DFT-PBEsol predicts that Mg₂Y₃In in P4/mmm, no. 123 has a formation energy from the elements of -0.27 eV per atom.
DFT (LDA) predicts that the (110) Mg₂ScPd surface in F4̄3m, no. 216 (9.4 Å thick layer) (remark: doubtful: it includes the strain energy of another functional's geometry) has a surface energy per unit area of 1.11 J/m^2.
HSE03 gives the (101̄0) IrRhPd surface in P3̄m1, no. 164 (9.4 Å thick layer) an E_vac − E_F of 5.08 eV.
r2SCAN+rVV10+SOC predicts that zinc at the gallium position (Zn_{Ga}) (4-fold site) in Ga₂Se₃ in C2/m, no. 12 (substituted fraction x = 1/12) has a calculated widest band gap in the vicinity of the Fermi level of 1.611 eV and a calculated E_LUMO − E_HOMO of 0.000 eV. As measured, undoped Ga2Se3 (β, Cc) has a band gap of 1.96 eV (300 K, indirect, electroabsorption).
HISS gives KGaPH in P3m1, no. 156 a G_Hill of 29.29 GPa, a Young's modulus E in the Hill approximation of 71.42 GPa, a second-order elastic constant C11 of 117.3 GPa, a second-order elastic constant C12 of 29.55 GPa, a second-order elastic constant C13 of 19.65 GPa and a second-order elastic constant C33 of 47.65 GPa.
PET-OMat-S (machine-learned potential) gives Al substituting for Sc (site 1 of 2) in Sc6SnSe5 in C2/m (1 in 24) a substitution energy E_sub of 2.39 eV.
MS-B86bl gives a neutral Au-on-Pd antisite (site 2 of 2) in Pd3Au in I4/mmm (32-atom cell) a D(E) averaged from about 0.4 eV below to about 0.4 eV above E_F of 1.386 states/eV per atom.
DFT-HSE06 gives the (112̄0) V₂NAs surface in P6₃/mmc, no. 194 (7.6 Å thick layer) an E_vac − E_F of 4.70 eV.
HISS gives the (110) Ta₂VFe surface in Fm3̄m, no. 225 (8.7 Å thick layer) (remark: doubtful: it includes the strain energy of another functional's geometry) a surface energy per unit area of 2.92 J/m^2.
PET-OMat-S (machine-learned potential) predicts that a neutral titanium-on-gold antisite (Ti_{Au}) in Ti₃AuC in Cmcm, no. 63 (30-atom host supercell, chemical potentials taken from the elemental phases) has a defect formation enthalpy ΔH_f of 1.66 eV.
DFT (LDA) gives the (001) InGa₂AlSe₆ surface in C2/c, no. 15 (13.0 Å thick layer) an ionization energy of 5.95 eV.
r2SCAN+D3(BJ) gives the (100) Ti₂ZnSn surface in I4/mmm, no. 139 (8.0 Å thick layer) a surface energy per unit area of 1.85 J/m^2.
r2SCAN+rVV10 gives the (010) surface of LaCuO3 in Ama2 (12.7 Å film) a surface energy per unit area of 1.22 J/m^2.
HSEsol predicts that a neutral palladium-on-bismuth antisite (Pd_{Bi}) in Pd₃Bi₂S₂ in I2₁3, no. 199 (28-atom simulation cell) has a D(E) averaged from about 0.4 eV below to about 0.4 eV above E_F of 0.236 states/eV per atom.
rVV10 gives Zr₄TaS₁₀ in C2/m, no. 12 a formation energy from the elements of -1.57 eV per atom.
DFT-PBEsol predicts that Cd₆Te₄SSe in Cm, no. 8 has an average electron effective mass of 0.06 m_0.
DFT-HSE06 gives Ta₉MoNb₂C₆ in P3m1, no. 156 (middle pair) (remark: doubtful: it includes the strain energy of another functional's geometry) a pair binding energy (negative = bound) of -0.118 eV.
DFT-HSE06 predicts that B1 USb has a D(E) averaged from about 0.2 eV below to about 0.2 eV above E_F of 0.385 states/eV per atom, a spin polarization near E_F of 61.48 % and a maximum atom-resolved spin moment of 2.610 μ_B. Experimentally, it has an ordered moment of 2.82 μB (rock-salt, for U, neutron scattering).
MACE-MPA-0 (machine-learned potential) gives MnNi₃Sn₈ in P422, no. 89 an isotropic aggregate V_S of 1.971 km s⁻¹ and a Debye temperature from elastic constants of 242.9 K.
TM gives the (100) Cr₂NiB₂ surface in Immm, no. 71 (10.6 Å thick layer) (remark: doubtful: it includes the strain energy of another functional's geometry) a surface energy per unit area of 4.38 J/m^2.
PET-MAD-S 1.6 (machine-learned potential) predicts that InHf₂Zr₃N₄ in C2/m, no. 12 has a G_Hill of 78.18 GPa, a Young's modulus E in the Hill approximation of 202.6 GPa, a maximum phonon frequency at Γ (simulation cell) of 695.3 cm^-1, a mixing enthalpy with respect to C2/m InHf₅N₄ and C2/m InZr₅N₄ of -11.52 meV per atom, a ν_H of 0.296 and an isotropic aggregate V_P of 5.460 km s⁻¹.
OFR2 gives Sb substituting for Cu in Pt7Cu in Fm-3m (1 in 4) (remark: doubtful) a D(E) averaged from about 0.4 eV below to about 0.4 eV above E_F of 1.119 states/eV per atom.
DFT (LDA) gives RhZn₂Ga in P6₃/mmc, no. 194 a D(E) averaged from about 0.2 eV below to about 0.2 eV above E_F of 0.462 states/eV per atom.
DFT-r2SCAN predicts that Sc₃IrO in R3̄c, no. 167 has a formation energy from the elements of -1.82 eV per atom.
HISS gives a sheet of SnSb3Te6 in Cm (2 layers) a calculated E_gap of 0.00 eV.
vdW-DF3-opt1 gives a neutral aluminum-on-platinum antisite (Al_{Pt}) (4-fold site) in Ca₂Pt₃CuAl₄ in P4̄m2, no. 115 (30-atom host supercell, chemical potentials taken from the elemental phases) (remark: doubtful: it includes the strain energy of another functional's geometry) a defect formation enthalpy ΔH_f of 1.81 eV.
DFT-HSE06 predicts that a sheet of V2CdCl6 in C2/m (1 layer) (remark: not the ground state; doubtful: it includes the strain energy of another functional's geometry) has a formation energy from the elements of -1.67 eV per atom.
PET-OMat-S (machine-learned potential) predicts that InGa4Al in C2/m has a lowest optical phonon frequency at Γ (imaginary shown as negative) of 51.36 cm^-1.
DFT-r2SCAN gives the (010) surface of LaPdAuSn2 in P21/m (6.9 Å film) an E_vac − E_F of 4.07 eV.
DFT-r2SCAN gives a neutral vacancy on the iron sublattice (V_{Fe}) in Mg₂Fe₃P in R3̄m, no. 166 (24-atom simulation cell) (remark: not the ground state) an average outward breathing displacement of the defect's nearest neighbours of 0.019 Å and a max. displacement of host atoms of 0.095 Å.
DD-RSH-CAM gives a neutral tellurium-on-zinc antisite (Te_{Zn}) (next to 3 Se and 1 Te) in ordered ZnSe₀.₅Te₀.₅ in R3m, no. 160 (28-atom simulation cell) a calculated widest band gap in the vicinity of the Fermi level of 1.664 eV and a calculated E_LUMO − E_HOMO of 1.664 eV. In experiments on undoped ZnSe0.5Te0.5 (alloy, F-43m), the band gap is 2.12 eV.
HSE06+D3(BJ) predicts that bismuth at the germanium position (Bi_{Ge}) in orthorhombic CuGeO₃ in Pmma, no. 51 (12.5% Bi-doped) (remark: not the ground state; doubtful) has a calculated widest band gap in the vicinity of the Fermi level of 1.383 eV. Experimentally, undoped CuGeO3 (Pmma) has an optical gap of 3.5 eV (roughly, at an unstated temperature, from the absorption edge).